formula  space group  method  compression modulus [GPa]  measured
double perovskite Ba<sub>2</sub>ScTaO<sub>6</sub>  -  DFT (r2SCAN)  163  -
Sc<sub>3</sub>C  No. 164  r2SCAN+rVV10  79  -
U2Co3Si  P63/mmc  DFT (r2SCAN)  185  -
Mn<sub>2</sub>CoGe  No. 44  DFT (r2SCAN)  114  -
NiGe(BO<sub>3</sub>)<sub>2</sub>  No. 148  r2SCAN+U+rVV10  200  -
SrCd<sub>11</sub>Zn<sub>4</sub>Se<sub>16</sub>  No. 121  r2SCAN+rVV10  55  -
Fe2B  I4/mcm  DFT-PBEsol  246  bulk modulus = 235 GPa (powder, X-ray diffraction in a diamond anvil cell)
Ag12Zn11In12HfSe36  P1  r2SCAN+rVV10  52  -
Sr<sub>3</sub>TeO<sub>6</sub>  No. 148  DFT (r2SCAN)  98  -
CsAgS3  C2/c  r2SCAN+rVV10  22  -
MgCdS<sub>2</sub>  No. 115  r2SCAN+rVV10  62  -
ScPtCu<sub>2</sub>  No. 139  DFT (r2SCAN)  152  -
VRu<sub>4</sub>Si<sub>3</sub>  No. 229  DFT (r2SCAN)  284  -
Pd<sub>2</sub>Te  No. 36  DFT (r2SCAN)  119  -
Y<sub>3</sub>InN<sub>2</sub>  No. 194  DFT (LDA)  114  -
LiTaPd6  P4/mmm  DFT (r2SCAN)  159  -